formula  space group  system  functional  remark  result  measured
tetragonal NiAu4In  P4/mmm  -  HSE06  -  enthalpy of formation 0.02 eV/atom  -
rhombohedral In7P5As2  R3m  -  r2SCAN+SOC  -  calculated band gap 0.46 eV  -
tetragonal Cu4SnSb  P4/mmm  -  r2SCAN+SOC  -  enthalpy of formation 0.16 eV/atom  -
tetragonal PtCu2Al  P4/mmm  -  HSE06  -  V/N 13.2 Å³ per atom  -
orthorhombic NaK2TlBr4  Cmmm  -  LAK  -  V/N 33.8 Å³ per atom  -
rhombohedral WSSe  R3m  at 4 GPa  r2SCAN+D3(BJ)  -  V/N 17.9 Å³ per atom  -
trigonal BaSr2CoSi2O8  P-3m1  -  MACE-MPA-0 (machine-learned potential)  -  V/N 13.7 Å³ per atom  -
orthorhombic NbNi2Si2  Fmmm  -  HSE06  -  V/N 12.7 Å³ per atom  -
NiAs-type titanium monoselenide  -  +2% biaxial strain in the (11-20) plane, other dimensions held  HISS  -  calculated band gap 0.00 eV  -
tetragonal NaBVO4  I-4  -  OFR2  -  net magnetic moment μ 0.14 Bohr magnetons per atom  -
tetragonal AuIn3As2Te2  P-4m2  -  r²SCAN  -  V/N 30.9 Å³ per atom  -
monoclinic Rb2NaInI4  P2/m  +1.5% biaxial strain in the (100) plane, other dimensions held  r²SCAN  -  strain energy 1.742 meV per atom; average in-plane stress (tensile positive) 0.405 GPa  -
monoclinic ZrMoS4  Pm  -  rVV10  -  average DOS within approximately ±0.2 eV of the Fermi level 0.664 states/eV per atom  -
4H-elemental silver  -  +1% biaxial strain in the (0001) plane  GFN1-xTB (tight binding)  -  V/N 19.1 Å³ per atom  unstrained Ag (P63/mmc): volume = 18.04 Å³/atom (diffraction)
RhNiAg4  Pmmm  on the lattice of RhPdAg4  PBEsol+SOC  -  average DOS within approximately ±0.2 eV of the Fermi level 0.868 states/eV per atom; maximum site-projected spin moment 0.479 μB; maximum absolute local orbital moment 0.085 μB  -
ZrPtGe  F-43m  -3% biaxial strain in the (001) plane  GGA-PBEsol  -  V/N 18.7 Å³ per atom  unstrained ZrPtGe (Pnma): volume = 16.91 Å³/atom (295 K, diffraction)
cubic NiSn2  Fm-3m  -  HSE06  -  V/N 20.1 Å³ per atom  -
MgCd2Sn2Se5  R3m  -  vdW-DF  -  enthalpy of formation -0.69 eV/atom  -
PNO  Cc  +1% biaxial strain in the (001) plane  HSE06  -  V/N 13.0 Å³ per atom  -
Mn4Fe2Si5Ge  Imm2  -  GGA-PBEsol  -  average DOS within approximately ±0.4 eV of the Fermi level 0.618 states/eV per atom; spin polarization near E_F -4.63 %; largest normal-mode wavenumber at the simulation cell's Brillouin-zone center 459.4 1/cm; maximum site-projected spin moment 1.727 μB; mixing enthalpy with respect to Cmmm Mn2FeGe3 and Cmmm Mn2FeSi3 12.29 meV per atom  -
tetragonal strontium thioaluminate (SrAl2S4)  I422  +1.6% biaxial strain in the (110) plane, other dimensions held  r²SCAN  without LO-TO splitting  highest phonon wavenumber at q = 0 (without LO–TO splitting) 504 1/cm  -
rhombohedral HfTeF2  R3m  -  GGA-PBEsol  doubtful  CBM effective mass 0.91 m_e  -
monoclinic aluminium tantalate (AlTaO4)  C2/c  -  GGA-PBEsol  without LO-TO splitting  highest phonon wavenumber at q = 0 (without LO–TO splitting) 801 1/cm  -
monoclinic Mg2NbO3  C2/m  -  GGA-PBEsol  -  calculated band gap 0.00 eV  -